When C2 Nb2 Ta1 in P-3m1 (without spin polarization) is calculated with r2SCAN, the D_calc is 10.01 g/cm³, the atomisation energy per atom is 7.80 eV atom⁻¹ and the N(EF) is 0.559 per eV per atom.
When Ge1 Se2 in P42/nmc is calculated with r2SCAN+rVV10, the net magnetization is 0.0 μB per atom.
When Ir1 O4 Si1 in P21 is calculated with r2SCAN, the formation energy from the elements is -1.9 eV atom⁻¹.
We ran r2SCAN on Cu3 Mo1 O6 in R3c and found that its atomic volume is 11 Å^3/atom.
When Ga2Sb2S in P-6m2 is calculated with rev-vdW-DF2, the formation energy from the elements is -0.1 eV atom⁻¹.
As measured, Ni3Sn4 (C2/m) has a formation enthalpy of -168 kJ/mol (solution calorimetry in liquid tin). We ran r2SCAN on Ni3Sn4 in C2/m and found that its formation energy from the elements is -0.2 eV atom⁻¹.
When Ca2 O6 Pd1 Zr1 in P21/m is calculated with r2SCAN, the D_calc is 5.30 g/cm³, the energy relative to the most stable decomposition products is 53 meV/atom and the atomisation energy per atom is 5.69 eV atom⁻¹.
We ran r2SCAN on Ba3Mo2As4 in C2/m and found that its D_calc is 5.53 g/cm³, its energy relative to the most stable decomposition products is 72 meV/atom, its atomisation energy per atom is 4.11 eV atom⁻¹ and its N(EF) is 0.17 per eV per atom.